Computed values

As measured, FeKO2 (Pbca) has a = 5.577, b = 11.227, c = 15.89 Å (diffraction, on the paper's own axes). Calculations on FeKO<sub>2</sub> (space group Pbca) with rVV10 yield an a of 5.568 angstrom, a lattice parameter b of 11.191 angstrom and a unit cell dimension c of 15.934 angstrom.

Calculations on NaCl-type BaS with r2SCAN yield a second-order elastic constant C<sub>11</sub> of 98.2 GPa and a second-order elastic constant C<sub>33</sub> of 98.2 GPa.

Experimentally, La2O7Ti2 (P21) has a = 7.809, b = 5.546, c = 13.014 Å (powder diffraction, on the paper's own axes). With r2SCAN+D3, we obtain for La<sub>2</sub>O<sub>7</sub>Ti<sub>2</sub> (space group P2<sub>1</sub>) an a of 7.775 angstrom, a lattice parameter b of 5.540 angstrom, a unit cell dimension c of 13.004 angstrom and a beta of 98.62 deg.

In experiments on B4O7Sr (Pmn21), a = 10.711, b = 4.427, c = 4.235 Å (diffraction, on the paper's own axes). Calculations on B<sub>4</sub>O<sub>7</sub>Sr (space group Pmn2<sub>1</sub>) with PBEsol yield an a of 10.710 angstrom, a lattice parameter b of 4.422 angstrom and a unit cell dimension c of 4.231 angstrom.